Calculated properties

Q: What does r²SCAN give for Zr2V2N3 [C2/m]?
A: The computed band gap Eg is 0.00 eV.

Task: estimate the the study of a defect (r2SCAN, against HSE06's band edges) result for a N interstitial defect in Dy2O3 [P-3m1].
Answer: formation energy of the defect with the Fermi level at mid-gap, under growth conditions that favour it 4.56 eV and energy to form the interstitial from its elemental reservoir at a mid-gap Fermi level 3.53 eV

Task: estimate the r²SCAN result for WFe15P64 [P1].
Answer: V/N 14.2 Å³ per atom

Q: What does HSE06 give for BaCu3S3 [Pm-3n]?
A: The magnetization M is 0.00 μB per atom.

Q: What does r²SCAN give for Mn2Pd3 [Cmmm]?
A: The theoretical density is 9.63 g/cm^3, the formation energy with respect to competing phases is 13 meV atom⁻¹, the atomisation energy per atom is 4.24 eV atom⁻¹ and the DOS at the Fermi level is 0.34 per eV per atom.

Q: What does r²SCAN give for Y2PdZn [Amm2]?
A: The ΔHf is -0.63 eV atom⁻¹.

Q: What does r2SCAN+U, at the ground state's structure give for BaMgO2 [P3_121]?
A: The estimated EC − E_5d(Ce³⁺) is -0.28 eV.

Q: What does r2SCAN+rVV10 give for ScAg2In [Fm-3m]?
A: The elongation of the equilibrium crystal shape is 1, the flatness of the minimum-surface-energy crystal shape is 1, the Wulff-shape surface energy Σγ_hkl A_hkl/ΣA_hkl is 1.462 J m-2, the E_form (5 nm NP) is -0.137 eV atom⁻¹ and the ECS sphericity is 0.98.

Task: estimate the r²SCAN result for AlSiCN [Pmn2_1].
Answer: modulus of rigidity 160 GPa and Young's modulus 386 GPa

Task: estimate the HSE06 result for Gd11YAl20O48 [F222].
Answer: computed minimum direct band gap 5.98 eV and computed band-gap energy (incl. SOC) 5.96 eV

Q: What does r²SCAN give for ErCoGe2 (1 3 1) [Cmcm] (remark: on (131), with the saddle 0.61 eV below the gas)?
A: The r2SCAN activation energy for H2 dissociation from the gas phase is 0 eV.

Q: What does r2SCAN+D4 give for Bi2AsS2 [C2/m]?
A: The modulus of rigidity is 22 GPa and the Young's modulus is 54 GPa.

Task: estimate the r2SCAN+rVV10, against HSE06's band edges result for interstitial Ni in CuGa3As2Te2 [P-4m2].
Answer: donor ionization energy 0.76 eV and min(ET − EV, EC − ET) for the deepest defect level 0.17 eV

Q: What does r²SCAN give for Ag8Ga7BO16 [C2/m]?
A: The optical dielectric constant calculated with r2SCAN is 5.81.

Q: What does r²SCAN give for Mg7Zn4GeO12 (0001) [P3m1] (remark: perhaps lowered by a distortion)?
A: The γ_surf is 0.97 J m-2.

Experimentally, Ce3Al (P63/mmc) has a formation enthalpy of -110 kJ/mol (give or take 0.02, at 300 K, by direct isoperibol calorimetry).
Q: What does r²SCAN give for hexagonal Ce3Al?
A: The ΔHf is -0.21 eV atom⁻¹.